DFT results

formula, space group, system, theory, result, experimental value
ScIn2N3, No. 164, -1% equibiaxial strain in (0001), PBE0, calculated lowest direct bandgap 2.951 eV, -
KNa4CuO2Se, No. 123, -, HSE12, calculated lowest direct bandgap 3.290 eV, -
BeZn3Te4, No. 215, -3% equibiaxial strain in (001), HSE06, calculated lowest direct bandgap 2.553 eV, -
LuSc5N6, No. 164, -, HSE12s+SOC, calculated lowest direct bandgap 2.016 eV, -
NaAgHgSiSeTe3, No. 1, -, PBEsol+D3, calculated lowest direct bandgap 0.776 eV, -
BaCdO2, No. 166, -, HSE06, calculated lowest direct bandgap 3.637 eV, -
cinnabar (HgS), P3221, +2% biaxial strain in the (0001) plane, HSE06+D3(BJ), calculated lowest direct bandgap 2.301 eV; strain-induced change in total energy 2.009 meV/atom; mean in-plane normal stress in the tension-positive convention 0.779 GPa, unstrained HgS (P3221): band gap 2.0 eV
CaMg2N2, No. 164, -1.5% [0001] uniaxial strain, r2SCAN, calculated lowest direct bandgap 2.826 eV, "unstrained CaMg2N2 (trigonal P-3m1): band gap 3.2 eV (powder, 300 K, diffuse reflectance)"